Computed values

PbHgAsBr [R3m] | r2SCAN | volume per atom 36.7 Å^3/atom
NaAgSe [P4/nmm] | PET-MAD-S 1.6 (machine-learned potential) | lowest optical phonon frequency at Γ (imaginary shown as negative) 61.47 cm⁻¹
magnesium titanium oxide MgTiO3 [P4mm], under 10 GPa pressure | rigid-ion Morse (force field) (remark: doubtful: it relaxed to a cell whose proportions differ from the given one's by over 8%) | volume per atom 10.8 Å^3/atom; vs experiment: MgTiO3 (R-3) at ambient pressure: volume = 10.25 Å³/atom (diffraction)
Mg1 S1 Se1 Zn1 [P3m1], under 1.5 GPa pressure | PET-OMAD-S (machine-learned potential) | volume per atom 22.0 Å^3/atom
scandium gallium nitride Sc5GaN6 [C2/m], same cell size and shape as Sc5InN6 | PBE0+D3(BJ)-ATM | calculated E_g^dir 2.549 eV
rhodium iridium oxide RhIrO4 [Pmn21], +1.5% uniaxial strain parallel to [100] | PBE | electronic DOS in a window of about ±0.4 eV centered on the Fermi energy 0.508 states/eV per atom
I1 K1 Mg1 Ni1 O6 [P312], +3.6% biaxial strain parallel to (0001), zero out-of-plane strain | mBJ | largest atomic spin magnetic moment 1.828 Bohr magnetons
tungsten vanadium silicide WVSi2 [Pmc21], same cell size and shape as WTiSi2 | PBEsol | calculated bandgap 0.00 eV
ordered Cd0.75Zn0.25Se [Cm] | PW91 | calculated bandgap 0.58 eV
Ca1 Sb2 Si2 Zr1 [Imm2] | PBE | electronic DOS in a window of about ±0.2 eV centered on the Fermi energy 0.585 states/eV per atom
vanadium niobium oxide VNbO4 [Cmmm] | MACE-MPA-0 (machine-learned potential) | volume per atom 11.6 Å^3/atom
As1 Fe1 Si1 [F-43m] | LDA | B_0 163 GPa
S5 Se1 Sn3 [P3m1] | optB88-vdW (remark: doubtful: it includes the strain energy of another functional's geometry) | ΔE_f -0.40 eV per atom
ordered In0.4Ga0.6N [C2] | GFN1-xTB (tight binding) | elastic-constant Debye temperature T_D 368.0 K
Ga3B3As2Sb4 [Cm] | PET-OMAD-S (machine-learned potential) | ΔE_f 0.15 eV per atom
BaNbPt4 [F-43m] | PET-OMat-S (machine-learned potential) | ΔE_f -0.13 eV per atom
Ga1 Ge2 Sc1 Se5 [P3m1] | r2SCAN (remark: doubtful: it includes the strain energy of another functional's geometry) | ΔE_f -0.71 eV per atom
CoPd2NiGe4 [Pm], +1.5% uniaxial strain along [001], other dimensions held | SevenNet-0 (machine-learned potential) (remark: doubtful: it relaxed to a cell whose proportions differ from the given one's by over 8%) | strain energy per atom 1.392 meV atom⁻¹ | uniaxial stress (tension positive) 1.923 GPa
cubic perovskite SrFeO3 [Pm-3m] | PBE | volume per atom 11.4 Å^3/atom
fcc La [Fm-3m] | LDA | B_0 29 GPa; vs experiment: bulk modulus = 23.1 GPa (fcc)
Ga3AlO6 [R3] | PBEsol | a-axis length 4.948 Å | c lattice constant 13.34 Å | D_calc 5.849 g cm⁻³ | average distance from each atom to its closest neighbor 1.908 Å | shortest O nearest-neighbour distance 1.882 Å | first-shell O bond distance (max.) 2.100 Å
B2 MnHg, -1.5% isotropic strain within the (111) plane | MACE-MPA-0 (machine-learned potential) | strain energy per atom 4.258 meV atom⁻¹ | mean in-plane stress σ_∥ (positive = tensile) -2.539 GPa
Hf4MoTa5Si6 [P3] | PET-OMAD-S (machine-learned potential) | Voigt–Reuss–Hill shear modulus 79.68 GPa | Hill Young's modulus E_H 207.7 GPa | c11 309.8 GPa | c12 148.3 GPa | c13 79.57 GPa | c33 348.8 GPa
tantalum platinum telluride TaPt2Te6 [C2/m] | rev-vdW-DF2 | electronic DOS in a window of about ±0.2 eV centered on the Fermi energy 0.519 states/eV per atom
strontium calcium cadmium antimonide SrCaCd4Sb4 [C2/m] | PET-OMAD-S (machine-learned potential) | ΔE_f -0.48 eV per atom
B1 In1 P2 [P3m1] | PBEsol | lowest optical phonon frequency at Γ (imaginary shown as negative) 71.06 cm⁻¹
indium gallium aluminum nitride In2GaAlN4 [P3m1], +1.6% biaxial strain parallel to (0001), zero out-of-plane strain | PBEsol | average distance from each atom to its closest neighbor 1.999 Å | shortest Ga nearest-neighbour distance 1.937 Å | first-shell Ga bond distance (max.) 2.043 Å
Al1 C1 N1 Ti1 [P4/mmm], same cell size and shape as VTiCN | PBEsol | electronic DOS in a window of about ±0.2 eV centered on the Fermi energy 0.060 states/eV per atom
ScGaO3 [R32] | PBEsol | D_calc 5.058 g cm⁻³ | average distance from each atom to its closest neighbor 1.994 Å | a-axis length 5.154 Å | c lattice constant 13.93 Å | mean distance between the scandium site and the 6 closest atoms 2.111 Å
MnP-type NiSi [Pnma], +2.4% uniaxial strain along [001] | GFN1-xTB (tight binding) (remark: doubtful: it relaxed to a cell whose proportions differ from the given one's by over 8%; without LO-TO splitting) | highest-frequency Γ mode without LO–TO splitting 292 cm⁻¹; vs experiment: NiSi (Pnma): highest zone-centre phonon = 398 cm⁻¹ (film, Raman scattering at room temperature)
ordered Sn0.75Ge0.25S [Cm] | rev-vdW-DF2 | ΔE_f -0.39 eV per atom
Li1 Na1 Nb1 O6 Ta1 [R3], uniaxial strain ∥ [1-100]: +1%, transverse dimensions constant | PBE | average distance from each atom to its closest neighbor 1.982 Å | shortest O nearest-neighbour distance 1.898 Å | first-shell O bond distance (max.) 2.350 Å